Simulation summary

According to PET-MAD-S 1.6 (machine-learned potential), PbGe₇ (No. 156) (remark: metallic, and in good metals electrons carry most of the heat; the lattice part leaves out scattering by electrons, so may be too high) has a lowest zone-center optical phonon frequency (negative if imaginary) of 33.94 cm-1, an orientation-averaged phonon thermal conductivity at 300 K of 12.02 W/(m K), a lattice thermal conductivity κ⊥ (normal to c) at 300 K of 14.74 W/(m K), a κL,c(300 K) of 6.595 W/(m K) and a mean phonon thermal conductivity κph at 300 K, excluding phonon-isotope scattering of 12.87 W/(m K).
According to DFT (PBEsol), In₃PAsSb (No. 156) (remark: without LO-TO splitting) has a highest optical phonon frequency at Γ of 305 cm-1.
At the r2SCAN meta-GGA level, Ag₃TaSSe₃ (No. 160) shows an average volume per atom of 30 Å3/atom.
At the HSE06 hybrid DFT level, Li2SnO3 (Cmmm) (+1.2% uniaxial strain along [100]) shows a lattice constant a of 4.197 Å, a b of 9.465 Å, a lattice parameter c of 3.126 Å, a ρ_calc of 4.830 g/cm3, an average distance from each atom to its closest neighbor of 1.983 Å and a shortest center-to-vertex distance in the O coordination polyhedron of 1.935 Å. As measured, unstrained Li2SnO3 (β, C2/c) has a density of 4.98 g/cm³ (single crystal, X-ray density, X-ray diffraction).
According to DFT-LDA, YHBr₂ (No. 194) (-1.2% isotropic strain within the (0001) plane) has an E_strained − E_unstrained of 2.560 meV atom⁻¹ and a mean in-plane stress (negative in compression) of -1.661 GPa.
According to r2SCAN meta-GGA, LiTlZrF₆ (No. 149) (-3% isotropic strain within the (0001) plane) (remark: without LO-TO splitting) has a highest optical phonon frequency at Γ of 581 cm-1.
At the r2SCAN meta-GGA level, Sc3SnC (Pm-3m) shows a heat of formation of -0.9 eV atom⁻¹.
At the HSE06 hybrid DFT level, ZrIrCu (No. 63) shows a lowest zone-center optical phonon frequency (negative if imaginary) of 89.75 cm-1.
According to PET-OMAD-S (machine-learned potential), Nb₂N (No. 136) has an average volume per atom of 13 Å3/atom.
At the DFT (PBEsol) level, TiTaC₂ (No. 160) shows a D(E) averaged from about 0.2 eV below to about 0.2 eV above EF of 0.456 states/eV per atom and a ⟨vF⟩ of 3.452 10⁵ m/s.
At the SevenNet-l3i5 (machine-learned potential) level, Nb₄CN₃ (No. 38) shows a bulk modulus K of 315 GPa.
At the OFR2 level, MgPt₂Ga (No. 123) shows an average volume per atom of 15 Å3/atom.
According to HLE17, Ba₃Ti₂O₇ (No. 42) has a calculated smallest direct gap of 2.655 eV.
According to DFT (PBEsol), Al₃NPAs (No. 44) has a lowest zone-center optical phonon frequency (negative if imaginary) of 96.03 cm-1, an orientation-averaged phonon thermal conductivity at 300 K of 19.78 W/(m K) and a mean phonon thermal conductivity κph at 300 K, excluding phonon-isotope scattering of 19.78 W/(m K).
According to DFT-LDA, MgSbO₂F (No. 11) (-2% [001] uniaxial strain) has an average volume per atom of 13 Å3/atom.
According to r2SCAN meta-GGA, AlB2-type TaB₂ (No. 191) (uniaxial strain ∥ [112̄0]: -3%, transverse dimensions constant) has an average distance from each atom to its closest neighbor of 1.963 Å, a shortest center-to-vertex distance in the B coordination polyhedron of 1.743 Å and a longest B–X distance (X = first-shell neighbor) of 1.783 Å.
According to GAM, Ti2Ir (I4/mcm) (remark: without LO-TO splitting) has a highest optical phonon frequency at Γ of 246 cm-1.
At the r2SCAN meta-GGA level, BaMg2Au2 (I4/mmm) shows a heat of formation of -0.7 eV atom⁻¹.
According to HSE06 hybrid DFT, Ca2Ti2SnO8 (C2/m) has a lattice constant a of 11.27 Å, a b of 6.084 Å, a lattice parameter c of 5.231 Å, a ρ_calc of 4.199 g/cm3, an average distance from each atom to its closest neighbor of 2.005 Å and an angle β between the conventional lattice vectors a and c of 111.3 deg.
According to DFT (PBEsol), GeSi₅C₅Sn (No. 156) (-0.8% isotropic strain within the (0001) plane) has an average volume per atom of 12 Å3/atom.
At the r2SCAN meta-GGA level, BeZn₅SSe₅ (No. 6) (at 1 gigapascals) shows a longest Be–X distance (X = first-shell neighbor) of 2.328 Å and a ΔV/V of -1.394 %.
At the PBEsol+SOC level, Y₂SiS (No. 123) shows a D(E) averaged from about 0.2 eV below to about 0.2 eV above EF of 0.203 states/eV per atom and a ⟨vF⟩ of 5.567 10⁵ m/s.
According to r2SCAN meta-GGA, PdSnBi2 (Cmmm) (on the lattice of PdSnSb2) has an average distance from each atom to its closest neighbor of 2.747 Å and a mean Bi-site bond distance (CN = 7) of 3.018 Å.
According to HSE06 hybrid DFT, SrYAl4 (I-4m2) has an average volume per atom of 25 Å3/atom.
At the MS0 level, Ta2VC2Si (I4mm) shows an average volume per atom of 13 Å3/atom.
According to DFT (PBEsol), alpha-Ga₂O₃ (No. 167) (+3% isotropic strain within the (101̄0) plane) has an average volume per atom of 10 Å3/atom. In experiments on unstrained Ga2O3 (C2/m), the volume is 10.44 Å³/atom (273 K, diffraction).
According to r2SCAN meta-GGA, ZrHfMo (No. 156) (remark: doubtful) has a ⟨vF⟩ of 3.415 10⁵ m/s.
According to mBJ, cinnabar-type CdTe (P3121) (+1% uniaxial strain along [1-100], other dimensions held) has a calculated energy gap of 1.0 eV. In the lab, unstrained CdTe (zincblende, F-43m) shows a band gap of 1.49 eV (298 K, direct).
According to HISS, ScHfMo₄ (No. 216) (at 10 gigapascals) has a D(E) averaged from about 0.2 eV below to about 0.2 eV above EF of 0.550 states/eV per atom.
At the vdW-DF-cx level, ZrSe₂ (No. 166) (constrained to the ZrS₂ lattice) shows a D(E) averaged from about 0.2 eV below to about 0.2 eV above EF of 0.125 states/eV per atom.
At the B3LYP level, AlBP2 (R3m) (+3.6% shear strain between [1-100] and [0001]) shows a calculated energy gap of 1.7 eV.
According to HSE06 hybrid DFT, Sr₂ThLi₂Se₅ (No. 12) has a calculated smallest direct gap of 2.374 eV and a direction-averaged hole mass mh (harmonic mean) of 0.534 m_e.